DFT results

Calculations on the (110) surface of DyVO4 [I41/amd] (5.0 Å film) with hybrid DFT (HSE06) yield a net moment of 0.8 μB per atom.

Calculations on iron germanium telluride (Fe3GeTe2) [P63/mmc, No. 194] with DFT (LDA) yield a net moment of 1.0 μB per atom. Experiment gives it a saturation moment per atom of 0.7391 μB (2 K, vibrating-sample magnetometry).

Calculations on a (0001)-oriented surface of CoNi2 [P-3m1, No. 164] (18.0 Å film) with rVV10 yield a net moment of 1.0 μB per atom.

With DFT (PBEsol), we obtain for the (010) surface of Mn2ZrWO8 [Cmmm] (3.5 Å film) (remark: not the ground state) a net moment of 0.7 μB per atom.